crystal; space group; system; expt.; method; remark; calculated band gap [eV]
S; C2/c; -; S (Fddd): band gap 2.5 eV; TASK; -; 2.86
Ti2IrAl5; C2/m; -; -; HSE06; -; 0.00
Mg4 S7 Sn3; Imm2; under 0.5 GPa; -; r2SCANh; -; 0.72
Re1 Se1 Te3 W1; P3m1; -; -; HSE06; -; 0.00
Al2 Ni1; Fm-3m; in the unit cell of PdAl2; -; HSEsol; -; 0.00
Cu2O; Fd-3m; -; Cu2O (phase not stated): band gap 2.1 eV (low temperature, from exciton series, optical absorption); HSE06; -; 2.61
Cd1 Co1 Ru1 V1; P4mm; -; -; HSE06; -; 0.00
Cu3AgAl4O8; R-3m; -; -; r2SCAN+D4; -; 2.07
Pb4SSe2Te; Fmmm; -; -; MN12-SX; -; 0.94
Au1 Br2 I3 Rb2; P-1; -; -; evGW0@r2SCAN; -; 1.13
Al5 As5 In1 Sb1; P3m1; -; -; PBEsol+D3; -; 0.52
Sc2PtAl4Pb2; I4/mmm; on the lattice of Sc2PtAl4Ge2; -; LDA; -; 0.00
Sc2 Te3 Y1; P-3m1; -; -; r2SCAN; -; 0.00
La4PdO7; C2/m; -; -; WC; -; 0.28
Sc2Ge2S7; C2/m; -; -; HSEsol; -; 1.39
Mg4ZnSSe4; P1; -; -; HSE06; -; 3.51
Ba4SnGe3O12; P1; +2% biaxial strain in the (001) plane; -; PBEsol; -; 2.84
Ba1 Cr1 O4; I4_1/a; under 10 GPa; Ba1 Cr1 O4 (Pnma) at ambient pressure: band gap 2.63 eV (powder, UV-visible diffuse reflectance); HSE06; -; 4.10
monoclinic CaSi2O5; -; -; -; DD-PBE0; -; 8.24
W2MoS2Se2Te2; P3m1; +1.5% biaxial strain in the (0001) plane; -; r2SCAN+D3(BJ); -; 0.00
Ag1 Se2 Y1; C2/m; -; -; PBEsol; -; 1.45
Cu1 Na1 Se1; Cmme; -1% equibiaxial strain in (001); -; DD-r2SCANH; -; 3.49
Al4 Co1 Ge2 Sc2; I4/mmm; -3.6% equibiaxial strain in (100); -; HSE06; -; 0.00
Ag2 Bi4 Mg2 Sr3; P-3m1; +2.4% biaxial (0001) strain at constant perpendicular cell length; -; SCAN0; -; 0.60
Hf2 Se6 V1; P-31m; -; -; rVV10; -; 0.00
B4 N5 Sc1; I-4; -; -; DD-RSH-CAM; -; 5.46
C14H14N4O4; P-1; -1.5% equibiaxial strain in (001); -; HSE06+D3(BJ); -; 3.18
C5H4N2O3S2; P-1; -3.6% biaxial strain in the (001) plane, other dimensions held; -; HSE06+D3(BJ); -; 2.97
Al2 Ga2 N1 P3; Cm; -1% equibiaxial strain in (100); -; HSE06; -; 0.94
CuAlF6; P3; -; -; r2SCAN; doubtful; 0.00
SnTe; Pnma; +1% uniaxial strain along [010], other dimensions held; unstrained SnTe (rock-salt, Fm-3m): band gap 0.3 eV (0 K, direct); HSE06; -; 0.61
Cl6 Cs2 Na1 Sc1; P4/mmm; P4/mmm atomic arrangement with 67% mixed pairs; -; optB86b-vdW; -; 3.19